{"formula": "orthorhombic SbB3P4", "sg": "Amm2, orthorhombic", "xc": "rVV10", "formation enthalpy [eV/atom]": 0.57}
{"formula": "rhombohedral MgZnSe2", "sg": "R3m, rhombohedral", "xc": "PW91", "remark": "doubtful: it includes the strain energy of another functional's geometry", "formation enthalpy [eV/atom]": -0.98}
{"formula": "zinc-blende SiGe", "xc": "PBEsol", "formation enthalpy [eV/atom]": 0.02}
{"formula": "PbPt3S4", "sg": "Pmmm", "xc": "MS2", "remark": "doubtful: it includes the strain energy of another functional's geometry", "formation enthalpy [eV/atom]": -0.21}
{"formula": "orthorhombic SrHgAsBr", "sg": "Pmm2, orthorhombic", "xc": "LDA", "remark": "doubtful: it relaxed to a cell whose proportions differ from the given one's by over 8%", "formation enthalpy [eV/atom]": -1.01}
{"formula": "trigonal Hf2ZrCN2", "sg": "P-3m1, trigonal", "xc": "SevenNet-0 (machine-learned potential)", "formation enthalpy [eV/atom]": -1.53}
{"formula": "AgCuCr2O4", "sg": "C2/m", "xc": "r2SCAN", "remark": "doubtful: it includes the strain energy of another functional's geometry", "formation enthalpy [eV/atom]": -1.71}
{"formula": "trigonal MoWNi", "sg": "P3m1, trigonal", "xc": "PET-OMat-S (machine-learned potential)", "formation enthalpy [eV/atom]": 0.28}
{"formula": "CsCuI3", "sg": "P63/mmc", "xc": "r²SCAN+rVV10", "remark": "doubtful: it includes the strain energy of another functional's geometry", "formation enthalpy [eV/atom]": -1.01}
{"formula": "SnPtS2Se2", "case": "sheet", "xc": "MACE-MPA-0 (machine-learned potential)", "formation enthalpy [eV/atom]": -0.37}
{"formula": "Hf2TiCN2", "sg": "Pm", "xc": "PET-MAD-S 1.6 (machine-learned potential)", "formation enthalpy [eV/atom]": -1.70}
{"formula": "tetragonal PbTiO3", "sg": "P4mm", "xc": "PBEsol", "formation enthalpy [eV/atom]": -2.42, "lab value": "formation enthalpy -1191 kJ/mol, or -2.468 eV/atom (single crystal, 298 K, Knudsen effusion mass spectrometry with DSC heat capacities)"}
{"formula": "tetragonal Hf3SiCN3", "sg": "P4mm, tetragonal", "xc": "PBE", "formation enthalpy [eV/atom]": -1.04}
{"formula": "monoclinic As4S3Te3", "sg": "C2/m, monoclinic", "xc": "r2SCAN", "remark": "doubtful: it includes the strain energy of another functional's geometry", "formation enthalpy [eV/atom]": 0.03}
{"formula": "monoclinic Ga3AlS6", "sg": "Cm, monoclinic", "xc": "r2SCAN", "remark": "doubtful: it includes the strain energy of another functional's geometry", "formation enthalpy [eV/atom]": -0.85}
{"formula": "hexagonal Ga2InN3", "sg": "P6_3mc, hexagonal", "xc": "r2SCAN", "remark": "doubtful: it includes the strain energy of another functional's geometry", "formation enthalpy [eV/atom]": -0.39}
{"formula": "orthorhombic Sn2SiGeSe8", "sg": "Pmmm, orthorhombic", "xc": "r2SCAN", "formation enthalpy [eV/atom]": -0.08}
{"formula": "hexagonal Mo3SnS8", "sg": "P-6m2, hexagonal", "xc": "r²SCAN+D3(BJ)", "formation enthalpy [eV/atom]": -0.77}
{"formula": "D023 hafnium trialuminide", "xc": "revTPSS", "formation enthalpy [eV/atom]": -0.41, "lab value": "formation enthalpy -148 kJ/mol, or -0.384 eV per atom (give or take 0.021, at 300 K, by direct drop calorimetry)"}
{"formula": "monoclinic W2SeTe3", "sg": "Pm, monoclinic", "xc": "SCAN", "remark": "doubtful: it includes the strain energy of another functional's geometry", "formation enthalpy [eV/atom]": -0.14}
{"formula": "trigonal NbWAl10", "sg": "P312, trigonal", "xc": "PBEsol", "formation enthalpy [eV/atom]": -0.19}
{"formula": "cubic Ba2VPtO6", "sg": "Fm-3m, cubic", "xc": "PBE+U", "formation enthalpy [eV/atom]": -2.34}
{"formula": "monoclinic Sn2GeSi", "sg": "Cm, monoclinic", "xc": "PBEsol", "formation enthalpy [eV/atom]": 0.15}
{"formula": "GeSb2S4", "sg": "I-4m2", "xc": "PBEsol", "remark": "doubtful: it includes the strain energy of another functional's geometry", "formation enthalpy [eV/atom]": -0.20}
{"formula": "tetragonal CeRhHg2In3", "sg": "P-4m2, tetragonal", "xc": "revTPSS", "remark": "doubtful: it includes the strain energy of another functional's geometry", "formation enthalpy [eV/atom]": -0.35}
{"formula": "monoclinic TiZrTe4", "sg": "P2/m, monoclinic", "xc": "PBE", "remark": "doubtful: it includes the strain energy of another functional's geometry", "formation enthalpy [eV/atom]": -0.91}
{"formula": "Fe4N", "sg": "P-43m", "xc": "LDA", "remark": "doubtful: it includes the strain energy of another functional's geometry", "formation enthalpy [eV/atom]": 0.11, "lab value": "formation enthalpy -11.1 kJ/mol (cubic, 298 K)"}
{"formula": "rhombohedral Gd2Pd6Ga3Al15", "sg": "R32, rhombohedral", "xc": "PBE+U", "formation enthalpy [eV/atom]": -0.60}
{"formula": "monoclinic La3LiAu2O6", "sg": "C2/m, monoclinic", "xc": "LAK", "remark": "doubtful: it includes the strain energy of another functional's geometry", "formation enthalpy [eV/atom]": -2.71}
{"formula": "rhombohedral PbSnGe2", "sg": "R3m, rhombohedral", "xc": "PBE", "formation enthalpy [eV/atom]": 0.15}
{"formula": "rhombohedral Cd3MgS3Se", "sg": "R3m, rhombohedral", "xc": "PET-OMAD-S (machine-learned potential)", "formation enthalpy [eV/atom]": -0.80}
{"formula": "trigonal VTaNb2N4", "sg": "P3m1, trigonal", "xc": "r2SCAN", "formation enthalpy [eV/atom]": -1.33}